First-principles data

- tetragonal Au2NiFe (space group #99): PBEsol lattice constant a 2.767 angstrom, density 15.05 g/cc, mean nearest-neighbor separation 2.555 angstrom, Fe–neighbour distance averaged over the 12 closest atoms 2.632 angstrom
- BaSrNi2S6 (space group P-3m1), 2 + 2 superlattice: r²SCAN volume 21 A^3/atom
- tetragonal TaZr2Sb (space group #123): PET-MAD-S 1.6 (machine-learned potential) volume 21 A^3/atom
- lautite (CuAsS) (space group Pnma): r²SCAN mean density of states in a window of roughly ±0.4 eV centred on E_F 0.070 states/eV per atom
- tetragonal PtSiGe (space group #123), 2:2 superlattice: OFR2 enthalpy of formation -0.4 eV per atom
- orthorhombic GaAlFe2Mn4 (space group #47), 1:1 superlattice: AM05 (remark: doubtful: it includes the strain energy of another functional's geometry) enthalpy of formation -0.1 eV per atom
- Nb4Cr2IrRh (space group P4/mmm), 2 + 2 superlattice: r²SCAN volume 15 A^3/atom
- cubic Cd3Nb (space group #221): LDA mean density of states in a window of roughly ±0.4 eV centred on E_F 0.457 states/eV per atom
- rock-salt YN (space group Fm-3m): vdW-DF-cx enthalpy of formation -2.2 eV per atom [experiment: formation enthalpy -299.2 kJ/mol (cubic, 298 K)]
- tetragonal ReNdGe (space group #129): PBEsol enthalpy of formation -0.3 eV per atom
- NdSeF (space group P4/nmm): HSE06 calculated band-gap energy 1.7 eV
- PdNiSi (space group P4/nmm): MACE-MPA-0 (machine-learned potential) enthalpy of formation -0.6 eV per atom
- rhombohedral CoCr3Nb2 (space group #166): PBEsol lattice constant a 4.722 angstrom, c lattice constant 12.25 angstrom, density 8.438 g/cc, mean nearest-neighbor separation 2.515 angstrom, Nb–neighbour distance averaged over the 16 closest atoms 2.855 angstrom
- Sr4Hg3Ga (space group Pmm2): r²SCAN mean density of states in a window of roughly ±0.4 eV centred on E_F 0.799 states/eV per atom
- tetragonal RhCaSiN (space group #129): PBEsol enthalpy of formation -1.1 eV per atom
- rhombohedral ordered Pd3Al0.5In0.5 (space group #166), 2:2 superlattice: PET-OMat-S (machine-learned potential) enthalpy of formation -0.5 eV per atom
- hafnon (HfSiO4): PBEsol orientationally averaged effective hole mass (harmonic average) 2.336 mₑ
- hexagonal MnSe (space group #194): HSE06 (remark: not the ground state) net magnetization 2.5 Bohr magnetons per atom
- hexagonal RuMoSi (space group #187): PBEsol enthalpy of formation -0.4 eV per atom
- tetragonal Ti2Si (space group #129): LDA calculated band-gap energy 0.0 eV
- monoclinic GeSeS (space group #14), 2:2 superlattice: rev-vdW-DF2 enthalpy of formation -0.3 eV per atom
- orthorhombic YMg5 (space group #65): r2SCAN+rVV10 mean density of states in a window of roughly ±0.4 eV centred on E_F 0.560 states/eV per atom
- hexagonal CuCeSi (space group #194): r²SCAN net magnetization 0.3 Bohr magnetons per atom [experiment: saturation moment per atom 0.4 μB (powder, 4.2 K, magnetization to 35 T extrapolated to zero field)]
- BaCa2SnO (space group P4/mmm): SG4 volume 25 A^3/atom
- YRu3Ni2 (space group P6/mmm): PET-OMat-S (machine-learned potential) volume 16 A^3/atom
- Cu2ScAlO4 (space group R-3m), 2 + 2 superlattice: r²SCAN enthalpy of formation -2.4 eV per atom
- monoclinic MnAuS2 (space group #13): r²SCAN (remark: doubtful: it includes the strain energy of another functional's geometry) enthalpy of formation -0.4 eV per atom
- 3R-TaS2: SCAN (remark: doubtful: it includes the strain energy of another functional's geometry) enthalpy of formation -1.1 eV per atom [experiment: TaS2 (phase not stated): formation enthalpy -1.223 eV/atom (298.15 K)]
- BaCaSi4 (space group P6/mmm), 1 + 1 superlattice: PBEsol enthalpy of formation -0.4 eV per atom
- rhombohedral In2S (space group #166): LAK mean density of states in a window of roughly ±0.4 eV centred on E_F 0.286 states/eV per atom
- rhombohedral Cu3K2RbP2 (space group #166): r²SCAN orientationally averaged effective hole mass (harmonic average) 0.838 mₑ
- Ni3GeTe2, two-dimensional structure: PBEsol+DMFT highest long-lived on-site d-electron moment in the paramagnetic (PM) phase 0.084 μB, instantaneous d-shell moment (maximum over sites) 0.993 μB, quasiparticle mass enhancement factor m*/m_b 1.241